Simulation summary

## C1 Si3 [No. 12]
r2SCAN results
density of electronic states g(E) within roughly 0.2 eV on either side of the Fermi level: 0.072 states/eV per atom

## Pt4Ni2Ge3 [Amm2], +1% uniaxial strain along [001]
PBEsol results
remark: doubtful
density of electronic states g(E) within roughly 0.2 eV on either side of the Fermi level: 0.276 states/eV per atom

## S1 Te1 W1, isolated sheet
PBE results
mean nearest-neighbour distance: 2.538 angstrom
thickness between the outermost atoms: 3.393 angstrom
a: 3.366 angstrom
mean distance between the tungsten site and the 3 closest atoms: 2.443 angstrom

## Ge2 Ni1 Pd2 Ru1 [No. 115], +0.5% biaxial strain in the (001) plane
PBEsol results
atomic volume: 14 A^3/atom

## As1 In4 N3 [No. 8]
PET-MAD-S 1.6 (machine-learned potential) results
atomic volume: 18 A^3/atom

## Co3 Ni1 Si4 [No. 146], at 1.5 GPa
PBEsol results
calculated energy band gap: 0.0 eV

## B1 C1 Mn1 Nb1 [No. 62]
PBE results
magnetic moment per atom: 0.0 μ_B/atom

## Ag1 Li1 Mg2 [No. 225], +0.75% uniaxial strain along [111]
PBEsol results
atomic volume: 18 A^3/atom

## rock-salt niobium(III) nitride
RPBE results
atomic volume: 11 A^3/atom
experimental value: volume 10.50 Å³/atom (diffraction)

## Ca5Fe4NO13 [Pm]
PBE+U results
largest local spin magnetic moment μ_spin: 4.220 Bohr magnetons

## Al3 C3 Sc1 [No. 194], +0.75% biaxial strain in the (0001) plane
r2SCAN results
atomic volume: 12 A^3/atom
experimental value: unstrained Al3 C3 Sc1 (P63/mmc): volume 11.68 Å³/atom (diffraction)

## ordered Cd₀.₂₅Zn₀.₇₅O [No. 156], on the lattice of MgZn3O4
PBEsol results
mean nearest-neighbour distance: 1.960 angstrom
mean distance between the cadmium site and the 4 closest atoms: 2.108 angstrom